h-BN (P63/mmc), +0.8% uniaxial strain along [1-100] by rev-vdW-DF2 -> lowest zone-center optical phonon frequency (negative if imaginary) 35.21 cm⁻¹
cadmium metastannate (CdSnO3) (R32) by PBE+D3(BJ) (remark: doubtful: the gap is so narrow that the bands may be inverted) -> directional harmonic mean hole mass ⟨1/m_h*⟩⁻¹ 1.782 m0
Au2Pb (Fd-3m), (110) biaxial strain, ε = +2.4% by LDA -> average volume per atom 21.1 Å^3/atom [observed: unstrained Au2Pb (Fd-3m): volume = 20.75 Å³/atom (diffraction)]
W2MoO9 (Cmmm), (001) biaxial strain, ε = +1% by PBEsol -> average volume per atom 15.3 Å^3/atom
ScTiIr4 (F-43m) by PBEsol -> E_f -0.53 eV atom⁻¹
enargite-type copper(I) tetrathiophosphate, shear strain of +2.25% between the [100] and [001] directions by PBEsol -> average nearest-neighbor distance ⟨d_NN⟩ 2.151 angstrom, minimum distance from Cu to its nearest neighbors 2.239 angstrom, maximum first-shell Cu–neighbour separation r_max 2.295 angstrom
Ag2SiTeO6 (R3), (0001) biaxial strain, ε = +3.6% by LDA -> lattice strain perpendicular to the (0001) planes -4.015 %
FePtCo (Imm2) by PBE -> E_f -0.08 eV atom⁻¹